Simulation summary

Calculations on Be$_{4}$CoAl in F-43m, No. 216 with DFT-r2SCAN yield a theoretical energy band gap of 0.53 eV.
Calculations on FeRuSi$_{4}$ in P4/mmm, No. 123 (superlattice, 1/1 stacking) with DFT-PBEsol yield a volume per atom of 13.3 Å3/atom.
Calculations on Sr2MgZnN in P4/mmm with DFT-r2SCAN yield an electronic density of states near the Fermi level (within about 0.4 eV) of 0.659 states/eV per atom.
Experiment gives ScPO4 (I41/amd) a volume of 10.43 Å³/atom (diffraction). With CHGNet 0.3.0 (machine-learned potential), we obtain for zircon-type ScPO$_{4}$ a volume per atom of 10.8 Å3/atom.
Calculations on TiRh$_{4}$Cd$_{2}$Al in P4/mmm, No. 123 with PET-MAD-S 1.6 (machine-learned potential) yield a single-crystal elastic constant C44 of 71.38 GPa, a maximum zone-centre vibrational frequency of the computational cell of 278.4 cm-1, a polycrystalline Poisson's ratio ν (Hill average) of 0.335, a longitudinal wave velocity of the polycrystalline aggregate of 5.158 km/s, a transverse sound velocity v$_{t}$ of the polycrystalline aggregate of 2.569 km/s and a Debye temperature from elastic constants of 347.2 K.
With M08-SO, we obtain for BaSrCd$_{2}$Bi$_{2}$H$_{2}$ in P2$_{1}$/m, No. 11 (superlattice, 2/2 stacking) an optical absorption threshold at 10 per micron of 3.539 eV, a reflectivity at 589 nm of 26.11 %, a n(589 nm) of 3.090, a n(193 nm) of 1.688 and a k (193 nm) of 3.027.
With SevenNet-l3i5 (machine-learned potential), we obtain for CsRbBr$_{2}$Cl$_{4}$ in R-3m, No. 166 (superlattice, 1/1 stacking) a bulk modulus B of 9 GPa.
With TM, we obtain for MgLaCu$_{2}$ in P6$_{3}$/mmc, No. 194 a theoretical energy band gap of 0.00 eV.